First-principles data

rock-salt LaTe by DFT (PBE) => bulk modulus 55 GPa [lab value: bulk modulus = 60.6 GPa]
Eu2Pd4Bi5 (space group P21/m) by PBE+U => net magnetization 1.29 Bohr magnetons per atom
alpha-GeTe, at a pressure of 6 GPa by DFT-LDA => minimum optical phonon frequency ω_min at the Γ point (imaginary modes negative) 66.29 cm^-1
BaCaNb2O6 (space group P4/mmm), -3% biaxial strain in the (001) plane by r2SCAN meta-GGA => calculated band gap 0.00 eV
BaNaAgSnSe4 (space group C2), at a pressure of 4 GPa by DFT (PBE) (remark: doubtful) => ⟨ε_∞⟩ 7.372, mean long-wavelength refractive index 2.715
SiGe (space group Cm) by GFN1-xTB (tight binding) => cell volume per atom 23.1 Å3/atom
GaAl2BP4 (space group Pm), under biaxial strain of +1% in the (001) plane by HSE06@PBE => calculated band gap 1.61 eV
TiTa2C3 (space group P-3m1) by DFT (PBE) => formation enthalpy -0.77 eV/atom